- Mo2Co5NiAl4 (space group I4/mmm): EAM (force field) (remark: doubtful: it relaxed to a cell whose proportions differ from the given one's by over 8%) mean atomic volume 14 Å^3/atom
- WAs2 (space group C2/m): PET-MAD-S 1.6 (machine-learned potential) mean atomic volume 17 Å^3/atom
- CoPtNi (space group P3m1), +3% biaxial strain in the (11-20) plane: EAM (force field) mean atomic volume 13 Å^3/atom
- Bi8Te3 (space group R-3m), [0001] axis strained uniaxially by -3%: GFN1-xTB (tight binding) mean atomic volume 32 Å^3/atom
- PbSi6CGe6 (space group Cm), +1% biaxial strain parallel to (001): BEEF-vdW mean atomic volume 21 Å^3/atom
- Nb5MoSi2 (space group P-4m2): DFT (PBEsol) mean atomic volume 16 Å^3/atom
- Mn3Si (space group Pm-3n), at 8 GPa: HSE06 hybrid DFT (remark: doubtful: the cell isn't fully relaxed) mean atomic volume 11 Å^3/atom; vs observed: Mn3Si (Fm-3m) at ambient pressure: volume 11.67 Å³/atom (diffraction)
- MgBe2Zn2S5 (space group R3m), -3% biaxial strain parallel to (10-10): SevenNet-l3i5 (machine-learned potential) mean atomic volume 18 Å^3/atom
- Ti5Se4 (space group I4/m), under 5 GPa pressure: PET-OMat-S (machine-learned potential) mean atomic volume 17 Å^3/atom
- KPrO2 (space group R-3m): MS-PBEl mean atomic volume 18 Å^3/atom; vs observed: volume 17.83 Å³/atom (diffraction)
- Ti2TaV3C4 (space group P-3m1): r2SCAN+rVV10 mean atomic volume 12 Å^3/atom
- La4AlSbSe2 (space group P2/m): HISS mean atomic volume 31 Å^3/atom
- NbFeIrNi (space group Pmmm), parallel (FM) spin order: DFT (PBEsol) mean atomic volume 13 Å^3/atom
- AgPbOBr (space group P4/nmm), under 4 GPa pressure: rVV10 mean atomic volume 23 Å^3/atom
- Lu2TeS (space group R-3m): DFT (PBEsol) mean atomic volume 22 Å^3/atom
- TiNi5Cu2 (space group I4/mmm), -0.8% biaxial strain parallel to (001): DFT (PBEsol) mean atomic volume 11 Å^3/atom
- FeIrNiGa (space group F-43m): TM mean atomic volume 13 Å^3/atom
- PbSbSe2I (space group C2/m), at 3 GPa: r2SCAN meta-GGA mean atomic volume 31 Å^3/atom
- W4IrPt3 (space group Fmm2), -1.6% uniaxial strain along [010]: r2SCAN meta-GGA mean atomic volume 15 Å^3/atom
- AgAl (space group Cmmm): DFT (PBEsol) mean atomic volume 19 Å^3/atom; vs observed: AgAl (R-3m): volume 17.18 Å³/atom (diffraction)
- CdS (space group Cmc21): DFT (PBEsol) mean atomic volume 25 Å^3/atom; vs observed: CdS (F-43m): volume 24.81 Å³/atom (diffraction)
- MnFeHfGa2 (space group I-4m2): DFT (PBEsol) mean atomic volume 15 Å^3/atom
- Hf2S3 (space group C2/m): r2SCAN+D3(BJ) mean atomic volume 19 Å^3/atom
- K2Sn4SeS7 (space group P1): PET-OMAD-S (machine-learned potential) mean atomic volume 29 Å^3/atom
- Mn3Se4 (space group Fd-3m): DFT (PBEsol) (remark: not the ground state) mean atomic volume 19 Å^3/atom
- MgMoN2 (space group P63/mmc), +3% biaxial strain parallel to (0001): CHGNet 0.3.0+D3(BJ) (machine-learned potential) mean atomic volume 10 Å^3/atom; vs observed: unstrained MgMoN2 (P63/mmc): volume 9.68 Å³/atom (298 K, diffraction)
- fcc Ar (space group Fm-3m): HSE06+D3 mean atomic volume 44 Å^3/atom
- Mn3Co2PtNi2 (space group Fmm2): DFT (PBEsol) (remark: doubtful) mean atomic volume 11 Å^3/atom
- As2S3 (space group P-1), +1% biaxial strain in the (001) plane: MACE-MPA-0+D3(BJ) (machine-learned potential) mean atomic volume 24 Å^3/atom; vs observed: unstrained As2S3 (P-1): volume 24.42 Å³/atom (diffraction)
- La4Cu4As3P (space group Imm2), under 6 GPa pressure: PET-OMat-S (machine-learned potential) mean atomic volume 20 Å^3/atom
- ZnTi4In5 (space group P4/mmm): vdW-DF3-opt2 mean atomic volume 19 Å^3/atom
- K2TeBrCl5 (space group I4mm), [100] axis strained uniaxially by +2.4%: r2SCAN meta-GGA mean atomic volume 31 Å^3/atom